Calculations on orthorhombic intermetallic BeZn<sub>2</sub> (Amm2, No. 38) (biaxially strained by -0.5% in the (100) plane) with MACE-MPA-0 (machine-learned potential) yield an energy relative to the unstrained structure of 0.255 meV per atom and a direction-averaged in-plane stress σ<sub>ip</sub> (positive for tension) of -0.662 GPa. With DFT (PBE), we obtain for trigonal magnesium cadmium zinc oxide (Mg<sub>2</sub>CdZn<sub>3</sub>O<sub>6</sub>) (P3m1, No. 156) an elastic stiffness constant C<sub>13</sub> of 94.47 GPa, an elastic stiffness constant C<sub>33</sub> of 280.9 GPa and an elastic stiffness constant C<sub>44</sub> of 55.24 GPa. Calculations on MgGeO2 (Pm) with DFT (PBE) yield a mass density of 3.494 g cm⁻³, an avg. NN distance r<sub>NN</sub> of 1.957 Å, an a-axis length of 5.081 Å, a lattice parameter b of 3.298 Å, a c-axis length of 14.65 Å and a β (conventional cell) of 92.81 deg. With rev-vdW-DF2, we obtain for 2H-WSe<sub>2</sub> (remark: without LO-TO splitting) a highest phonon wavenumber at q = 0 (without LO–TO splitting) of 300 cm⁻¹. Experiment gives it a highest zone-centre phonon of 310 cm⁻¹ (resonant Raman scattering). With DFT (PBE), we obtain for monoclinic Ti<sub>2</sub>SiGe<sub>3</sub> (C2, No. 5) an average volume per atom of 15.8 Å³ per atom. With DFT (PBEsol), we obtain for hexagonal manganese molybdenum nitride (MnMoN<sub>2</sub>) (P-6m2, No. 187) (+2% (11-20) biaxial strain, out-of-plane dimension fixed) a D(E) averaged from about 0.4 eV below to about 0.4 eV above E<sub>F</sub> of 0.466 states/eV per atom, a maximum site-projected spin moment of 2.200 μB and a direction-averaged in-plane stress σ<sub>ip</sub> (positive for tension) of 13.96 GPa. Calculations on triclinic Re<sub>2</sub>O<sub>4</sub>Cl<sub>5</sub> (P1, No. 1) (biaxially strained by +0.75% in the (001) plane) with r²SCAN+rVV10 yield a maximum site-projected spin moment of 0.782 μB, an energy relative to the unstrained structure of -0.004 meV per atom and a direction-averaged in-plane stress σ<sub>ip</sub> (positive for tension) of 0.151 GPa. Calculations on CsCl-type CsAu with r²SCAN+D3(BJ) yield a directionally averaged hole effective mass (harmonic mean) of 0.189 mₑ. With r²SCAN+D3(BJ), we obtain for pyrite-type RuS2 (Pa-3) (started as P1) an average volume per atom of 14.7 Å³ per atom. In the lab, RuS2 (Pa-3) shows a volume of 14.72 Å³/atom (diffraction). With SevenNet-l3i5+D3(BJ) (machine-learned potential), we obtain for cubic perovskite KMgF3 (Pm-3m) (+0.5% biaxial strain in the (110) plane) a softest optical mode frequency at q = 0 (negative if unstable) of 145.0 cm⁻¹. Calculations on trigonal indium aluminum arsenide (InAl<sub>2</sub>As<sub>3</sub>) (P3m1, No. 156) with revPBE yield an average volume per atom of 25.9 Å³ per atom. With LDA (VWN), we obtain for hcp Rh (P6<sub>3</sub>/mmc, No. 194) (under an applied pressure of 4.5 GPa) a D(E) averaged from about 0.2 eV below to about 0.2 eV above E<sub>F</sub> of 1.626 states/eV per atom and an average Fermi velocity of 3.888 10⁵ m/s. With vdW-DF, we obtain for AlH3 (Pnnm) (+1% uniaxial strain along [100]) an average volume per atom of 10.2 Å³ per atom. When unstrained AlH3 (Pnnm) is measured, the volume is 9.52 Å³/atom (293 K, diffraction). Calculations on tetragonal strontium hafnium zirconium oxide (Sr<sub>2</sub>HfZrO<sub>6</sub>) (P4/mmm, No. 123) with DFT (PBEsol) yield a softest optical mode frequency at q = 0 (negative if unstable) of -62.94 cm⁻¹, a mean clamped-ion dielectric constant of 4.535, a polarization-averaged long-wavelength refractive index of 2.130 and a double refraction (n<sub>e</sub> − n<sub>o</sub>) of -0.001. Calculations on rhombohedral scandium cadmium indium oxide (ScCdInO<sub>4</sub>) (R3m, No. 160) (under an applied pressure of 3 GPa) with SCAN yield a theoretical minimum direct energy gap of 1.603 eV. With PBE+D3(BJ), we obtain for rhombohedral MgGePBi (R3m, No. 160) (ε_[1-100] = -1.6%, uniaxial) a theoretical band gap of 0.00 eV. Calculations on monoclinic yttrium scandium tantalum oxide (YScTa<sub>2</sub>O<sub>8</sub>) (P2, No. 3) with rVV10 yield a theoretical band gap of 4.20 eV. With PBE+U, we obtain for triclinic Rb<sub>4</sub>NiSi<sub>2</sub>O<sub>7</sub> (P-1, No. 2) a formation enthalpy of -2.41 eV atom⁻¹. Calculations on orthorhombic intermetallic Ti<sub>3</sub>Al<sub>5</sub> (Pmmm, No. 47) with DFT-LDA yield a D(E) averaged from about 0.2 eV below to about 0.2 eV above E<sub>F</sub> of 0.576 states/eV per atom. With DFT-LDA, we obtain for tetragonal copper selenide (CuSe) (P4/nmm, No. 129) (remark: without LO-TO splitting) a highest phonon wavenumber at q = 0 (without LO–TO splitting) of 246 cm⁻¹. Experiment gives CuSe (hexagonal CuSe, P63/mmc) a highest zone-centre phonon of 262 cm⁻¹ (powder, micro-Raman spectroscopy). With DFT (PBE), we obtain for hexagonal neodymium nickel arsenide (NdNiAs) (P6<sub>3</sub>/mmc, No. 194) an average volume per atom of 19.8 Å³ per atom. With rev-vdW-DF2, we obtain for WReTe4 (P-6m2) (at 4.5 GPa) an average volume per atom of 23.3 Å³ per atom. With DFT (PBEsol), we obtain for rhombohedral NaLiTaNbO<sub>6</sub> (R3, No. 146) an average volume per atom of 11.3 Å³ per atom. Calculations on CoZr3Ni2Si3 (P3m1) with SevenNet-0 (machine-learned potential) (remark: doubtful: it relaxed to a cell whose proportions differ from the given one's by over 8%) yield an average volume per atom of 16.8 Å³ per atom. Calculations on rhombohedral Tl<sub>6</sub>TeO<sub>6</sub> (R-3, No. 148) with DFT (PBE) yield an a-axis length of 9.724 Å, a c-axis length of 11.20 Å, a mass density of 7.875 g cm⁻³, an avg. NN distance r<sub>NN</sub> of 2.177 Å, a shortest O–X distance (X in the first shell) of 1.976 Å and a longest O–X distance (X = first-shell neighbor) of 1.976 Å. With MACE-MPA-0 (machine-learned potential), we obtain for monoclinic tantalum niobium nitride (TaNb<sub>3</sub>N<sub>4</sub>) (C2/m, No. 12) a bulk modulus of 274 GPa. Calculations on trigonal copper indium aluminum oxide (Cu<sub>2</sub>InAlO<sub>4</sub>) (P-3m1, No. 164) (+3% (10-10) biaxial strain, out-of-plane dimension fixed) with PBE+D3+SOC yield a theoretical band gap of 0.49 eV. With PBE+D3(BJ), we obtain for hexagonal Ga<sub>2</sub>AlB<sub>3</sub>N<sub>6</sub> (P-6, No. 174) an average volume per atom of 11.9 Å³ per atom. Calculations on Al5AsSb4 (R3m) (+2% biaxial strain in the (0001) plane) with DFT (PBEsol) yield an energy relative to the unstrained structure of 7.898 meV per atom and a direction-averaged in-plane stress σ<sub>ip</sub> (positive for tension) of 2.228 GPa. With DFT (PBEsol), we obtain for cubic intermetallic Mg<sub>7</sub>Mn (Fm-3m, No. 225) (lattice fixed to that of Mg<sub>7</sub>Ti) a D(E) averaged from about 0.2 eV below to about 0.2 eV above E<sub>F</sub> of 0.690 states/eV per atom, a spin polarization around the Fermi energy of -37.79 % and a maximum site-projected spin moment of 3.651 μB. Calculations on cubic intermetallic YAg<sub>4</sub>In (F-43m, No. 216) (biaxially strained by -0.5% in the (001) plane) with vdW-DF (remark: doubtful) yield a D(E) averaged from about 0.2 eV below to about 0.2 eV above E<sub>F</sub> of 0.075 states/eV per atom. Calculations on monoclinic LiSbSe<sub>2</sub> (Cm, No. 8) (biaxially strained by -1.5% in the (001) plane) with DFT-LDA yield an energy relative to the unstrained structure of 4.584 meV per atom and a direction-averaged in-plane stress σ<sub>ip</sub> (positive for tension) of -2.265 GPa.